First-principles data

| Crystal | Symmetry | measured | Functional | Remark | ΔHf [eV atom⁻¹] |
|---|---|---|---|---|---|
| tetragonal RuTi2 | I4/mmm | - | PET-OMAD-S (machine-learned potential) | - | -0.51 |
| Mg5CdZn2O8 | P4/mmm | - | r²SCAN | - | -2.39 |
| orthorhombic CuAsS | Pmn2_1 | CuAsS (Pnma): formation enthalpy = -64.3 kJ/mol (at 298 K, by electromotive force measurements) | r²SCAN+rVV10 | - | -0.18 |
| ScInCO | R-3m | - | SevenNet-0 (machine-learned potential) | - | -1.06 |
| tetragonal AlGa2MgBa | I-4m2 | - | MS2 | doubtful: it includes the strain energy of another functional's geometry | -0.37 |
| Sn3PtS6Se2 | P3m1 | - | r²SCAN+rVV10 | doubtful: it includes the strain energy of another functional's geometry | -0.52 |
| rhombohedral Cu6Ir2HgMg3 | R3m | - | PET-MAD-S 1.6 (machine-learned potential) | - | -0.13 |
| rhombohedral SrBaKRbBr6 | R3 | - | LAK | doubtful: it includes the strain energy of another functional's geometry | -2.39 |
| orthorhombic CaKClBr2 | Cmcm | - | GGA-PBEsol | - | -2.16 |
| rhombohedral NbHfC2 | R3m | - | TM | - | -0.64 |
| tetragonal Co2YMg2 | I4/mmm | - | MS0 | - | -0.01 |
| monoclinic SnHgAg2SeS3 | Cm | - | PET-OMAD-S+D3(BJ) (machine-learned potential) | - | -0.24 |
| tetragonal InPtRhTi | I-4m2 | - | vdW-DF-cx | doubtful: it includes the strain energy of another functional's geometry | -0.68 |
| TiNi4Ga | Cmmm | - | BEEF-vdW | - | -0.25 |
| orthorhombic CuNiYLa | Amm2 | - | SCAN | doubtful: it includes the strain energy of another functional's geometry | -0.31 |
| LiNa2CuO2 | I4/mmm | - | RPA@r²SCAN | - | -1.36 |
| rhombohedral Cu3Ba | R-3m | - | SOGGA11 | - | -0.07 |
| monoclinic TiLi2RbCsSe4 | P2 | - | optB86b-vdW | doubtful: it includes the strain energy of another functional's geometry | -1.33 |
| monoclinic Zn2Mg2SeS3 | C2 | - | LDA | - | -1.10 |
| cubic BiLuSrBaO6 | F-43m | - | HSE | - | -2.47 |
| tetragonal InFeLa3 | P4mm | - | GGA-PBEsol | - | -0.23 |
| orthorhombic CdZr4Sc | Cmmm | - | LDA | doubtful: it includes the strain energy of another functional's geometry | -0.09 |
| triclinic Hf2Cl4I3Br | P1 | - | rVV10 | - | -1.70 |
| LiScSSe | Cc | - | LDA | doubtful: it includes the strain energy of another functional's geometry | -1.53 |